[mTASK] triclinic C10H10FeN4O10 (space group P-1, triclinic), at 3 GPa: total magnetic moment per atom = 0.11 μ_B/atom
[PET-OMat-S (machine-learned potential)] Tl2Sc2Bi2S (space group I4/mmm) (remark: doubtful: it includes the strain energy of another functional's geometry): formation energy from the elements = -0.65 eV/atom
[r²SCAN+D3(BJ)-ATM] monoclinic RuKO3 (space group P2_1/c, monoclinic), +1% biaxial strain in the (001) plane, other dimensions held: largest atomic spin magnetic moment = 0.482 Bohr magnetons
[SevenNet-0 (machine-learned potential)] orthorhombic CoMn5Si6 (space group Immm, orthorhombic) (remark: not the ground state): B0 = 204 GPa
[PET-OMat-S (machine-learned potential)] trigonal MoZrN2 (space group P3m1, trigonal): Voigt–Reuss–Hill shear modulus = 55.06 GPa, Hill-averaged Young's modulus = 154.4 GPa, c11 = 338.2 GPa, c12 = 247.8 GPa, c13 = 218.7 GPa, c33 = 330.6 GPa
[SevenNet-l3i5 (machine-learned potential)] tetragonal Zn4FeTi5 (space group P4/mmm, tetragonal) (remark: doubtful: it relaxed to a cell whose proportions differ from the given one's by over 8%): Voigt–Reuss–Hill shear modulus = 34.99 GPa, Hill-averaged Young's modulus = 95.71 GPa, c11 = 147.5 GPa, c12 = 105.2 GPa, c13 = 110.8 GPa, c33 = 138.6 GPa
[r2SCAN meta-GGA] hexagonal ordered SrAgP0.5Sb0.5 (space group P-6m2, hexagonal), +4.5% biaxial strain in the (10-10) plane: theoretical band gap = 0.00 eV
[r2SCAN meta-GGA] trigonal BeCdPb2Se4 (space group P3m1, trigonal): me* = 0.76 mₑ
[r2SCAN meta-GGA] Sn4PbSe5 (space group I4/m), +2.4% uniaxial strain along [100], other dimensions held: mean nearest-neighbour distance = 2.993 angstrom, shortest Sn–X distance (X in the first shell) = 2.966 angstrom, maximum first-shell Sn–neighbour separation r_max = 3.160 angstrom
[HSE06 hybrid DFT] filled β-cristobalite-type TaCsN2 (space group Fd-3m, cubic): theoretical lowest direct band-gap energy E_dir = 3.105 eV, median optical excitation energy = 6.777 eV [measured: band gap = 2.2 eV (powder, diffuse reflectance)]
[SevenNet-l3i5 (machine-learned potential)] trigonal In3Au4Sb3 (space group P3m1, trigonal), +2% biaxial strain in the (0001) plane: E_strained − E_unstrained = 3.142 meV atom⁻¹, ⟨σ∥⟩ (tension positive) = 1.049 GPa
[DFT (PBEsol)] trigonal ZnMgSrF6 (space group P312, trigonal), +1% biaxial strain in the (0001) plane: average volume per atom = 14.0 Å³ per atom
[HSE06 hybrid DFT] GeSi4 (space group I-4m2): theoretical lowest direct band-gap energy E_dir = 1.118 eV
[PBEsol+DMFT] hexagonal Cd3Ru2Y (space group P6/mmm, hexagonal), at 15 GPa: theoretical band gap = 0.00 eV
[r²SCAN+D3(BJ)] orthorhombic MoW2TaSe8 (space group Imm2, orthorhombic): cell length a = 3.342 angstrom, unit cell dimension b = 25.85 angstrom, lattice parameter c = 5.791 angstrom, crystal density = 8.472 g/cm3, mean nearest-neighbour distance = 2.540 angstrom
[N12] tetragonal Al5Co2Nb (space group I4/mmm, tetragonal): near-Fermi-level density of states (DOS, window half-width ≈ 0.2 eV) = 0.202 states/eV per atom
[DFT (PBEsol)] tetragonal CdBa2O3 (space group I4/mmm, tetragonal): c13 = 41.42 GPa, c33 = 99.09 GPa, c44 = 24.81 GPa, polycrystalline Poisson's ratio ν (Hill average) = 0.300, longitudinal sound speed in the polycrystalline material = 3.999 km s⁻¹, vt (polycrystal) = 2.138 km s⁻¹
[OFR2] cubic Ni3MgO4 (space group Pm-3n, cubic): theoretical band gap = 0.00 eV
[DFT-LDA] tetragonal Li8Pt (space group I4/mmm, tetragonal) (remark: doubtful: it includes the strain energy of another functional's geometry): formation energy from the elements = -0.17 eV/atom
[DFT (PBEsol)] tetragonal Fe2Ca3O5Cl2 (space group I4/mmm, tetragonal) (remark: doubtful): average volume per atom = 13.6 Å³ per atom
[r2SCAN meta-GGA] UCo2Ni2Sn (space group Imm2), +2.4% biaxial strain in the (100) plane (remark: doubtful: the average over energy may be far from the value at the Fermi level itself, and can even change the other way): near-Fermi-level density of states (DOS, window half-width ≈ 0.2 eV) = 1.129 states/eV per atom
[r2SCAN meta-GGA] orthorhombic PdPt6Fe5 (space group Cmmm, orthorhombic), spins alternating (100) planes (remark: doubtful: it includes the strain energy of another functional's geometry): energy relative to the ferromagnetically initialized state = 209.1 meV per Fe atom
[r²SCAN+SOC] orthorhombic In4AgLiSr2Si2 (space group Amm2, orthorhombic): formation energy from the elements = -0.37 eV/atom
[DFT (PBEsol)] TiCo2Sn (space group P4/mmm), +0.5% biaxial strain in the (001) plane (remark: without LO-TO splitting): ω_max(Γ) = 273 cm-1